Computed values

Compound & Space group & System & lab value & Functional & Remark & Result \\
\hline
InMg$_{2}$Ru$_{3}$ & Cmmm, orthorhombic & - & - & WC & without LO-TO splitting & highest zone-center phonon 337 cm-1 \\
FrAgF5 & C2/m & - & - & r2SCAN & - & lowest optical phonon at the zone centre (negative if imaginary) 49.15 cm⁻¹ \\
Cu$_{2}$O$_{5}$S$_{2}$Sc$_{2}$Sr$_{3}$ & I4/mmm, tetragonal & - & volume 15.42 Å³/atom (diffraction) & r2SCAN & - & volume 15.3 Å³/atom \\
BaInP & P3m1, trigonal & on the lattice of SrInP & - & HLE17 & - & calculated smallest direct gap 0.892 eV \\
Ag$_{5}$O$_{3}$Zr & P31m, trigonal & - & - & r2SCAN & - & bulk modulus 85 GPa \\
HfPd$_{2}$Zn & P6$_{3}$/mmc, hexagonal & - & - & LAK & - & formation energy -0.54 eV/atom \\
CdBiS2Br & C2/m & - & volume 24.94 Å³/atom (293 K, diffraction) & PET-OMat-S+D3(BJ) (machine-learned potential) & - & volume 24.6 Å³/atom \\
B$_{6}$Mo$_{2}$Sc & P6/mmm, hexagonal & - & - & WC & - & density of states within about 0.2 eV of the Fermi level 0.442 states/eV per atom \\
AlW$_{3}$ & P4/mmm, tetragonal & - & - & PET-MAD-S 1.6 (machine-learned potential) & - & lowest optical phonon at the zone centre (negative if imaginary) 86.54 cm⁻¹ \\
GaKTe$_{2}$ & I4/mcm, tetragonal & - & - & SCAN+rVV10 & - & calculated band gap 0.86 eV \\
Ba$_{2}$S$_{2}$Se$_{2}$Zr & I4/mmm, tetragonal & - & - & r2SCAN & without LO-TO splitting & highest zone-center phonon 340 cm-1 \\
C11b PdTi$_{2}$ & - & - & - & MS2 & doubtful: it includes the strain energy of another functional's geometry & formation energy -0.46 eV/atom \\
ordered In$_{0.5}$Ga$_{0.5}$As$_{0.5}$Sb$_{0.5}$ & Pmm2, orthorhombic & - & - & revTPSS & - & calculated band gap 0.00 eV \\
LuO$_{8}$Ta$_{2}$Y & C2, monoclinic & - & - & LDA & doubtful: it includes the strain energy of another functional's geometry & formation energy -3.64 eV/atom \\
delafossite AgInO$_{2}$ & R-3m, rhombohedral & -1.2% uniaxial strain along [1-100] & unstrained AgInO2 (R-3m): volume 14.63 Å³/atom (diffraction) & r2SCAN & - & volume 14.7 Å³/atom \\
ordered Mg$_{0.4}$Zn$_{0.6}$S$_{0.2}$Te$_{0.8}$ & R3m, rhombohedral & - & - & HISS & - & electron effective mass 0.24 m_e \\
ordered Ge$_{0.8}$Sn$_{0.2}$S$_{0.2}$Se$_{0.8}$ & R3m, rhombohedral & +2.25% uniaxial strain along [1-100] & - & PBEsol & - & calculated band gap 0.27 eV \\
RbYSTe & R3m & on the lattice of CsYSTe & - & vdW-DF-cx & - & calculated smallest direct gap 1.699 eV \\
ordered SrCaCdAsSb$_{0.5}$P$_{0.5}$ & Cm, monoclinic & - & - & vdW-DF-cx & - & electron effective mass 0.12 m_e \\
ZnScGaSe$_3$Te & P1 & - & - & MACE-MPA-0+D3(BJ) (machine-learned potential) & - & volume 26.9 Å³/atom \\
B1 BrNa & - & at 3 GPa & BrNa (NaCl structure, Fm-3m) at ambient pressure: band gap 7.5 eV (approximate value) & HSE06@PBE & - & calculated band gap 5.71 eV \\
Hg2ZnSSe2 & P3m1 & - & - & r²SCAN+rVV10+SOC & - & calculated band gap 0.00 eV \\
NiSi$_{2}$V$_{2}$ & Immm, orthorhombic & - & - & mBEEF & - & density of states within about 0.2 eV of the Fermi level 0.439 states/eV per atom \\
Si$_{11}$Sn & P-4m2, tetragonal & - & - & PBEsol & - & elastic Debye temperature 530.5 K \\